compound & symmetry & case & method & result & experiment \\
\hline
BaPd$_2$Cu$_3$ & No. 191 & gold on the palladium site (AuPd), 1 in 12 & DFT (r2SCAN) & cell length a 5.427 angstrom; unit-cell edge length c 4.179 angstrom; ⟨d⟩ from the doped site to its 6 NNs 2.630 angstrom; change in cell volume per atom 0.608 % & - \\
TiS2 & I41/amd & - & DFT (r2SCAN) & cell length a 6.947 angstrom; unit-cell edge length c 9.783 angstrom & - \\
Ti2CoCu3Al2 & Pm & Zn substituting for Al (5-fold site), 1 in 8 & DFT (r2SCAN) & cell length a 5.637 angstrom; b 3.265 angstrom; unit-cell edge length c 5.806 angstrom; change in cell volume per atom -0.173 % & - \\
Ta2NbAl9 & I4/mmm & - & DFT (r2SCAN) & cell length a 3.835 angstrom; unit-cell edge length c 25.58 angstrom & - \\
Mg$_2$Pt$_9$Ga & No. 123 & - & DFT (r2SCAN) & cell length a 3.921 angstrom; unit-cell edge length c 11.79 angstrom & - \\
orthorhombic CaGe$_2$O$_5$ & - & - & DFT (r2SCAN) & cell length a 7.323 angstrom; b 8.316 angstrom; unit-cell edge length c 5.734 angstrom; crystal density 5.046 g/cm^3; mean NN distance 1.912 angstrom; average distance d$_{avg}$ from Ca to the 8 nearest atoms 2.429 angstrom & a = 7.306, b = 8.268, c = 5.714 Å (single crystal, 298 K, single-crystal X-ray diffraction, on the paper's own axes); CaGe2O5 (phase not stated): density 4.86 g/cm³ \\
tetragonal PbTiO3 & P4mm & - & DFT (r2SCAN) & cell length a 3.869 angstrom; unit-cell edge length c 4.355 angstrom; crystal density 7.722 g/cm^3; mean NN distance 1.995 angstrom; average distance d$_{avg}$ from Pb to the 8 nearest atoms 2.650 angstrom & a = 3.902, c = 4.156 Å (tetragonal perovskite, single crystal, 298 K, neutron diffraction), density 7.96 g/cm³ \\
TaWS4 & R3m & - & r2SCAN+D3(BJ) & cell length a 3.245 angstrom; unit-cell edge length c 36.58 angstrom & - \\